SevenNet-l3i5 (machine-learned potential) gives monoclinic MgPb$_4$S$_6$Sn in P2/m, monoclinic a volume of 25.2 Å³ per atom.
DFT-PBEsol predicts that orthorhombic Mg$_3$O$_3$SZn in Amm2, orthorhombic has a volume of 11.3 Å³ per atom.
DFT-PBEsol gives LaZn3Pt2 in P6/mmm a volume of 17.7 Å³ per atom.
PET-MAD-S 1.6 (machine-learned potential) gives Ti5NbN6 in C2/m a volume of 9.7 Å³ per atom.
DFT-PBE gives La2NiSnO6 in P21/c a volume of 13.3 Å³ per atom.
Tersoff (force field) predicts that Si3Ge in P-4m2 has a volume of 20.6 Å³ per atom.
DFT-PBE predicts that monoclinic PbSSeSn in Cm, monoclinic has a volume of 27.3 Å³ per atom.
DFT-PBEsol gives cubic NaH (sodium hydride) in Fm$\bar{3}$m, cubic a volume of 13.6 Å³ per atom. Measurements on NaH (Fm-3m) find a volume of 14.53 Å³/atom (diffraction).
DFT (LDA) predicts that monoclinic ScNbO$_4$ (scandium niobate) in Pc, monoclinic has a volume of 10.4 Å³ per atom.
PET-MAD-S 1.6 (machine-learned potential) gives gallium-I a volume of 19.2 Å³ per atom. Measurements on it find a volume of 19.59 Å³/atom (diffraction).
MACE-MPA-0+D3(BJ) (machine-learned potential) gives rhombohedral ordered Mg$_{0.5}$Cd$_{0.5}$Se in R3m, rhombohedral a volume of 27.5 Å³ per atom.
DFT-PBEsol predicts that triclinic Cd$_2$MgS$_3$TeZn in P1, triclinic has a volume of 24.8 Å³ per atom.
EAM (force field) predicts that tetragonal AlFeMo in I4mm, tetragonal has a volume of 14.4 Å³ per atom.
MACE-MPA-0 (machine-learned potential) predicts that rhombohedral ordered Si$_{0.875}$Ge$_{0.125}$ in R3, rhombohedral has a volume of 18.7 Å³ per atom.
DFT-PBEsol gives quartz (silica) in P3$_1$21, trigonal a volume of 12.9 Å³ per atom. In experiments on SiO2 (P3121), the volume is 12.54 Å³/atom (diffraction).
Stillinger-Weber (force field) predicts that Zn2TeSe in P-4m2 has a volume of 25.6 Å³ per atom.
DFT (LDA) gives monoclinic Ge$_6$S$_3$Se$_5$Sn$_2$ in Pm, monoclinic a volume of 21.9 Å³ per atom.
PET-OMat-S+D3(BJ) (machine-learned potential) predicts that InSb3Se2Te4 in Pm has a volume of 29.2 Å³ per atom.
DFT-r2SCAN gives orthorhombic IrNiSi$_2$ in Pmc2$_1$, orthorhombic a volume of 13.1 Å³ per atom.
DFT-PBE gives luzonite Al$_{0.25}$Ga$_{0.75}$As a volume of 23.7 Å³ per atom.
SevenNet-0 (machine-learned potential) predicts that Rb4F2BrCl in P4/m has a volume of 30.6 Å³ per atom.
DFT-PBEsol predicts that orthorhombic Cl$_3$CsLi$_2$ in Cmcm, orthorhombic has a volume of 25.9 Å³ per atom.
DFT-r2SCAN gives Os4Cd3Si3 in C2/m a volume of 15.2 Å³ per atom.
PET-OMAD-S (machine-learned potential) gives tetragonal MgC$_2$ (magnesium acetylide) in I4/mmm, tetragonal a volume of 12.0 Å³ per atom.
GFN1-xTB (tight binding) predicts that In2Al2P3As in Cm has a volume of 24.0 Å³ per atom.
DFT-PBE predicts that tetragonal CN$_2$Nb$_4$ in I4/mmm, tetragonal has a volume of 12.2 Å³ per atom.
DFT-PBEsol gives CuSn4 in Ccce a volume of 23.3 Å³ per atom.
SevenNet-l3i5 (machine-learned potential) predicts that monoclinic ordered AlP$_{0.5}$Sb$_{0.5}$ in Cm, monoclinic has a volume of 25.2 Å³ per atom.
PET-OMat-S (machine-learned potential) gives trigonal Br$_6$Cs$_2$MgTi in P$\bar{3}$m1, trigonal a volume of 34.9 Å³ per atom.
rVV10 gives hexagonal AlN (aluminum nitride) in P$\bar{6}$m2, hexagonal a volume of 12.9 Å³ per atom. Experimentally, AlN (P63mc) has a volume of 10.43 Å³/atom (diffraction).
PET-OMat-S (machine-learned potential) predicts that tetragonal ordered Ba$_{0.5}$Sr$_{0.5}$Cl$_2$ in P4/mmm, tetragonal has a volume of 31.5 Å³ per atom.
MACE-MPA-0 (machine-learned potential) predicts that trigonal C$_4$Mo$_3$N$_4$Ti$_4$W in P3m1, trigonal has a volume of 10.2 Å³ per atom.